{"compound": "LiAc4HgGe2", "space_group": "R-3m, rhombohedral", "method": "SCAN", "density of states N(E) averaged over approximately EF ± 0.4 eV [states/eV per atom]": 0.803}
{"compound": "WMoS2Se2", "space_group": "Pm, monoclinic", "method": "HSE06@PBE", "computed minimum direct band gap [eV]": 1.900, "experimental value": "WMoS2Se2 (alloy, P63/mmc): optical gap 1.74 eV (nanostructure, UV-Vis absorbance)"}